First-principles data

Within the learned potential PET-MAD, at its own relaxed structure and not DFT's, orthorhombic strontium carbonate (SrCO$_{3}$) [Pmn2$_{1}$] is found to have an equilibrium volume V$_{0}$ from a machine-learned potential of 13.03 Å^3/atom, a ML-potential formation energy E$_{form}$ of -2.482 eV per atom and an energy with respect to competing phases using a machine-learning interatomic potential of 69 meV per atom. Experiment gives SrCO3 (Pnma) a volume of 12.95 Å³/atom (diffraction) and a formation enthalpy of -290.4 kcal/mol.

Within r²SCAN, rhombohedral caesium hexafluoroantimonate (CsSbF$_{6}$) [R-3] is found to have a volume per atom of 18 Å^3/atom. As measured, CsSbF6 (R-3) has a volume of 18.62 Å³/atom (diffraction).